Task: estimate the DFT (PBEsol) result for orthorhombic Ge2N2O in Imm2, No. 44 (+2% biaxial strain in the (100) plane, other dimensions held).
Answer: electron band mass 0.33 m0

Q: What does HSEsol give for tetragonal Mn2Zr2CSn2 in I4/mmm, No. 139 (on the lattice of Mn2Zr2CGe2) (remark: doubtful: the run may have ended in a false, metastable or unconverged electronic or spin state)?
A: The DOS near EF (about ±0.2 eV) is 0.384 states/eV per atom, the spin polarization P close to the Fermi level is 0.95 % and the maximum local spin moment is 1.850 μB.

Q: What does PBEsol+SOC give for tetragonal U3Si in I4/mmm, No. 139 (started as C2/m)?
A: The DOS near EF (about ±0.2 eV) is 2.150 states/eV per atom and the relative energy vs. the Fmmm polymorph is 0.000 meV/atom.

Task: estimate the rev-vdW-DF2 result for rhombohedral VMoS2Se2 in R3m, No. 160 (-2.4% biaxial strain in the (0001) plane, other dimensions held).
Answer: magnetic moment per atom 0.1 μB/atom

Task: estimate the MACE-MPA-0 (machine-learned potential) result for body-centered cubic V (+2.25% uniaxial strain along [111], other dimensions held).
Answer: strain energy per atom 3.720 meV/atom and tension-positive uniaxial stress 3.839 GPa

Q: What does HSE06 hybrid DFT give for trigonal Cr6SnSi in P3, No. 143 (remark: doubtful: it includes the strain energy of another functional's geometry)?
A: The total-energy difference E − E(ordered Pm-3) is -17.41 meV/atom.

Task: estimate the HSE06 hybrid DFT result for monoclinic Li2SnGeS4 in Cm, No. 8 (-0.5% biaxial strain in the (100) plane).
Answer: maximum first-shell Li–neighbour separation r_max 2.479 Å and out-of-plane strain normal to (100) 0.405 %

Task: estimate the DFT (PBEsol) result for cubic LaMg5 in F-43m, No. 216.
Answer: DOS near EF (about ±0.2 eV) 0.569 states/eV per atom, arithmetic mean of the Voigt and Reuss shear moduli 15.89 GPa, Hill-averaged Young's modulus 41.64 GPa, elastic tensor component C11 47.52 GPa, elastic tensor component C12 31.15 GPa and elastic tensor component C44 24.73 GPa

Task: estimate the r2SCAN meta-GGA result for tetragonal CsAuF4 in P4/mmm, No. 123.
Answer: average volume per atom 20 Å3/atom

Q: What does GW (G0W0@PBE) give for CuAu-ordered Ga2PAs in P-4m2, No. 115 (-2% biaxial strain in the (001) plane)?
A: The calculated smallest direct gap is 1.783 eV.
When GaP0.5As0.5 (alloy, F-43m) is measured, the smallest direct gap is 2.04 eV (polycrystal, 1e+17 carriers per cm³, 300 K, electroreflectance).

Q: What does DFT (PBEsol) give for tetragonal CeAu2Ga2 in I4/mmm, No. 139?
A: The a-axis length is 4.409 Å, the mass per unit volume is 11.38 g cm⁻³ and the average nearest-neighbor distance ⟨dNN⟩ is 2.659 Å.

Q: What does HSE06+D3(BJ) give for orthorhombic UO2Br in Cmcm, No. 63?
A: The average volume per atom is 20 Å3/atom.
When UO2Br (Cmcm) is measured, the volume is 20.63 Å³/atom (diffraction).